Calculated properties

With r²SCAN, we obtain for IrMn2Sc3Sn3 (Amm2) a formation energy per atom of -0.6 eV per atom. With HSE06, we obtain for BrHOSr (P63mc) a calculated band gap E_g of 5.7 eV. With r2SCAN+D3(BJ)-ATM, we obtain for the point defect In_{Hg} in AgCuHgSe4Si (I-4) (1/4 substitution) (remark: doubtful) a net spin magnetisation per cell of 0.411 Bohr magnetons and a maximum spin magnetic moment on a single atom of 0.090 Bohr magnetons. Calculations on Ni2SnYb (Pm-3m) with r²SCAN yield a density ρ of 10.08 g/cm³, an average nearest-neighbor distance of 2.665 Å and an average distance from Sn to its 8 nearest neighbors of 2.670 Å. With r²SCAN, we obtain for the point defect V_{O} (q = 0) in CuFeO3 (R-3) (supercell of 40 atoms) (remark: not the ground state) an average outward breathing displacement of the defect's nearest neighbours of 0.036 Å and a largest displacement magnitude among host-lattice atoms of 0.171 Å. Calculations on Pb substituting for Pt in PtCu3 (Pm-3m) (1 in 8) with GGA-PBEsol yield an energy of substitution of 1.2 eV. Calculations on SrCuCl4 (I4/mcm) with GGA-PBEsol yield a R(589 nm) of 11.71 %, a real part of the complex refractive index at 589 nm of 1.915, an extinction coefficient k at 589 nm of 0.422, a real part of the complex refractive index at 193 nm of 2.582 and an extinction coefficient k at 193 nm of 0.638. With LDA, we obtain for a sheet of MgSnSi2O6 (R3) (1 layer) (remark: doubtful: it includes the strain energy of another functional's geometry) a formation energy per atom of -2.6 eV per atom. Calculations on the point defect Ca_{Rh} in L12 Rh3Ti (1/24 substitution) with r²SCAN yield an electronic DOS in a window of about ±0.4 eV centered on the Fermi energy of 0.823 states/eV per atom. Calculations on the point defect Ca_{W} in triclinic cupric tungstate (P-1) (1/4 substitution) with r2SCAN+D3(BJ) (remark: not the ground state) yield a net spin magnetisation per cell of 2 Bohr magnetons and a maximum spin magnetic moment on a single atom of 0.746 Bohr magnetons. Calculations on Sn substituting for Al in CoPt2Al (I4/mmm) (1 in 8) with GGA-PBEsol yield an electronic DOS in a window of about ±0.4 eV centered on the Fermi energy of 0.729 states/eV per atom, a spin polarization P close to the Fermi level of -58.01 %, a net spin magnetisation per cell of 15.95 Bohr magnetons and a maximum spin magnetic moment on a single atom of 1.691 Bohr magnetons. Calculations on BiNa3O4 (I4/mmm) with r²SCAN yield a mean atomic volume of 13 Å^3/atom. Measurements on BiNa3O4 (P2/c) find a volume of 13.08 Å³/atom (diffraction).